First-principles data

compound; symmetry; experiment; theory; volume [Å^3/atom]
CuRhO2; P63/mmc; CuRhO2 (R-3m): volume 11.71 Å³/atom (diffraction); r2SCAN; 11.7
PdPt6Ga2; P63/mcm; -; PBEsol; 14.8